At the r2SCAN level, orthorhombic ScTaO<sub>4</sub> (space group Cmc2<sub>1</sub>, No. 36) shows a volume of 12.7 Å³/atom.
According to LDA, VFe2Si (space group Fm-3m) has a volume of 10.5 Å³/atom. Experiment gives it a volume of 11.15 Å³/atom (diffraction).
According to PET-OMat-S (machine-learned potential), tetragonal IrCo<sub>2</sub>Ag (space group P4/mmm, No. 123) has a volume of 13.7 Å³/atom.
At the PBEsol level, rhombohedral ZrHfN<sub>2</sub> (space group R-3m, No. 166) shows a volume of 11.6 Å³/atom.
At the PBEsol level, tetragonal BaSrGe<sub>2</sub>O<sub>6</sub> (space group P4/mmm, No. 123) shows a volume of 11.5 Å³/atom.
At the PBE level, rhombohedral Na<sub>2</sub>MoCl<sub>3</sub>Br<sub>3</sub> (space group R3m, No. 160) shows a volume of 30.7 Å³/atom.
At the PBE level, cubic MgLiSn (space group F-43m, No. 216) shows a volume of 22.1 Å³/atom.
At the PET-MAD-S 1.6 (machine-learned potential) level, trigonal GaAl<sub>2</sub>NAs<sub>2</sub> (space group P3m1, No. 156) shows a volume of 18.4 Å³/atom.
At the PET-OMat-S (machine-learned potential) level, GeSiO4 (space group P321) shows a volume of 17.2 Å³/atom.
According to PBE+D3(BJ), ZrSSe (space group P3m1) has a volume of 23.0 Å³/atom.
At the PBEsol level, CuMgSe2 (space group R3m) shows a volume of 22.8 Å³/atom.
At the MACE-MPA-0 (machine-learned potential) level, trigonal Ga<sub>2</sub>AlP<sub>2</sub>As (space group P3m1, No. 156) shows a volume of 21.7 Å³/atom.